ordered Sn0.5Ge0.5O2 in Cmmm, +1.8% [001]/[010] shear strain / GGA-PBE / computed smallest direct gap: 1.030 eV
Zn5S4Se in R3m, -2.25% uniaxial strain along [11-20], other dimensions held / PBE+D3(BJ) / hole mass (harmonic mean over directions): 0.413 m_e
ordered Sn0.25Si0.25Ge0.5 in P3m1, uniaxially strained by +3% along [1-100] / GGA-PBE / energy relative to the unstrained cell: 6.398 meV/atom / uniaxial stress, positive in tension: 2.600 GPa
Rh2O3(III)-type indium sesquioxide, +2.25% [100]/[001] shear strain / PBE0 (remark: doubtful: the step to a band edge, which was taken from another method's bands, may not hold here) / computed band gap: 3.3 eV; vs observed: unstrained In2O3 (Ia-3): optical gap = 3.7 eV (roughly, the onset of strong absorption, above a weak onset, at an unstated temperature)
RbO3Cl in R3m, uniaxially strained by -0.8% along [1-100] / GGA-PBE / lattice constant c: 9.306 Å / density: 2.860 g/cm³ / mean distance to the nearest neighbour: 1.818 Å / shortest distance from Rb to its first shell of neighbours: 3.048 Å / longest distance from Rb to its first shell of neighbours: 3.174 Å / mean transverse strain: 0.493 %; vs observed: unstrained RbO3Cl (KBrO3 type, R3m): a = 6.092, c = 8.129 Å; unstrained RbO3Cl (hexagonal, R3m): density = 3.19 g/cm³
Co3Fe in Pm-3m, cell parameters taken from Pt3Fe / GGA-PBE / mean Fermi velocity: 2.768 10⁵ m/s / spin polarisation near the Fermi level: -73.20 % / largest spin moment on one atom: 2.936 μB
TiNbMo2N4 in Cm, at 3 GPa / GGA-PBEsol / lattice constant a: 10.27 Å / lattice constant b: 2.938 Å / lattice constant c: 5.354 Å / density: 8.201 g/cm³ / mean distance to the nearest neighbour: 2.077 Å / shortest distance from N to its first shell of neighbours: 2.001 Å
VNbO4 in Cmmm / LDA (remark: doubtful: it includes the strain energy of another functional's geometry) / formation energy: -2.8 eV per atom
Cs2Zn3N2S in P6/mmm / PET-OMat-S (machine-learned potential) / elastic constant C44: 5.16 GPa
Pb3HfNb2O9 in Cmmm, biaxially strained by -1% in the (001) plane / MACE-MPA-0 (machine-learned potential) / volume: 14 Å³ per atom
L12 Ag3In / optB88-vdW (remark: doubtful: it includes the strain energy of another functional's geometry) / formation energy: 0.0 eV per atom
Al3B3N5P in P3m1 / GGA-PBE (remark: doubtful: it includes the strain energy of another functional's geometry) / formation energy: -0.3 eV per atom
bismuth oxyselenide (Bi2O2Se) in I4/mmm, uniaxially strained by -0.8% along [001] / PBE+D3(BJ) / lowest optical phonon at the zone centre (negative if imaginary): 54.96 cm⁻¹
ordered W0.25Mo0.75O3 in Pm, biaxially strained by +1.5% in the (001) plane / rev-vdW-DF2 (remark: doubtful) / hole mass (harmonic mean over directions): 1.821 m_e
Zr2NSe in R-3m / LDA / volume: 16 Å³ per atom
Ge8SiC in Imm2 / r2SCAN+rVV10 / volume: 20 Å³ per atom